Calculations on MnPCl8 [P42/n] with PBE yield a highest magnetic moment on any atom of 3.30 μ_B, a μ_0M_s of 0.12 T and a ferromagnetic stabilization energy relative to the lowest competing magnetic order of 0.0 meV per magnetic atom. Calculations on ScFe2Ge2 [I4/mmm, tetragonal] with r2SCAN yield a highest magnetic moment on any atom of 2.72 μ_B, a μ_0M_s of 0.79 T, an absolute value of the spin polarization at EF of 14 % and a ferromagnetic stabilization energy relative to the lowest competing magnetic order of 44 meV per magnetic atom. Calculations on Rb2K2RuO4 [C2/m, monoclinic] with r2SCAN (remark: the magnetic order is undecided) yield a highest magnetic moment on any atom of 0.99 μ_B, a μ_0M_s of 0.00 T and a ferromagnetic stabilization energy relative to the lowest competing magnetic order of -1 meV per magnetic atom. Calculations on K2IrF6 [P-3m1] with r2SCAN yield a highest magnetic moment on any atom of 0.52 μ_B, a μ_0M_s of 0.00 T and a ferromagnetic stabilization energy relative to the lowest competing magnetic order of -1 meV per magnetic atom. With PBE, we obtain for BiU2N2 [I4/mmm, tetragonal] a highest magnetic moment on any atom of 1.24 μ_B, a μ_0M_s of 0.37 T, an absolute value of the spin polarization at EF of 91 % and a ferromagnetic stabilization energy relative to the lowest competing magnetic order of 18 meV per magnetic atom. With r2SCAN+rVV10, we obtain for Cs2TlCuF6 [Cmmm, orthorhombic] a highest magnetic moment on any atom of 0.74 μ_B, a μ_0M_s of 0.00 T and a ferromagnetic stabilization energy relative to the lowest competing magnetic order of -4.8 meV per magnetic atom. Calculations on ThMnCuSi2 [P42/mmc, tetragonal] with r2SCAN yield a highest magnetic moment on any atom of 3.27 μ_B, a μ_0M_s of 0.45 T, an absolute value of the spin polarization at EF of 37 % and a ferromagnetic stabilization energy relative to the lowest competing magnetic order of 55 meV per magnetic atom. With PBE, we obtain for CdV2O4 [I41/amd, tetragonal] a highest magnetic moment on any atom of 1.41 μ_B, a μ_0M_s of 0.00 T and a ferromagnetic stabilization energy relative to the lowest competing magnetic order of -25 meV per magnetic atom. When CdV2O4 (I41/amd) is measured, the ordered moment is 1.19 μB (powder, for V). With PBEsol, we obtain for CoRh [Pmmn] a highest magnetic moment on any atom of 1.77 μ_B, a μ_0M_s of 0.98 T, an absolute value of the spin polarization at EF of 6 % and a ferromagnetic stabilization energy relative to the lowest competing magnetic order of 33 meV per magnetic atom. Calculations on LaCeIr4P4 [P4mm, tetragonal] with r2SCAN yield a highest magnetic moment on any atom of 0.66 μ_B, a μ_0M_s of 0.00 T, an absolute value of the spin polarization at EF of 0.0 % and a ferromagnetic stabilization energy relative to the lowest competing magnetic order of -17 meV per magnetic atom. Calculations on Li2Mn2O5 [P-1, triclinic] with r2SCAN yield a highest magnetic moment on any atom of 2.57 μ_B and a ferromagnetic stabilization energy relative to the lowest competing magnetic order of -4 meV per magnetic atom. With r2SCAN, we obtain for TlFeO2 [R-3c, rhombohedral] a highest magnetic moment on any atom of 3.49 μ_B, a μ_0M_s of 0.00 T and a ferromagnetic stabilization energy relative to the lowest competing magnetic order of -443 meV per magnetic atom. Calculations on CrAsS4 [C2/m, monoclinic] with PBE yield a highest magnetic moment on any atom of 2.43 μ_B, a μ_0M_s of 0.00 T and a ferromagnetic stabilization energy relative to the lowest competing magnetic order of -22 meV per magnetic atom. Calculations on FeV2O4 [Fddd] with PBE+U yield a highest magnetic moment on any atom of 3.29 μ_B, a μ_0M_s of 0.00 T and a ferromagnetic stabilization energy relative to the lowest competing magnetic order of -38 meV per magnetic atom. Experiment gives FeV2O4 (spinel, Fd-3m) a saturation moment per atom of 0.151 μB. With r2SCAN+U, we obtain for CeIr4Os3O12 [P-1, triclinic] (remark: the magnetic order is undecided) a highest magnetic moment on any atom of 1.40 μ_B and a μ_0M_s of 0.21 T. Calculations on Ca4FeO5 [R-3m, rhombohedral] with r2SCAN+U+rVV10 (remark: the magnetic order is undecided) yield a highest magnetic moment on any atom of 3.55 μ_B and a ferromagnetic stabilization energy relative to the lowest competing magnetic order of -0.2 meV per magnetic atom.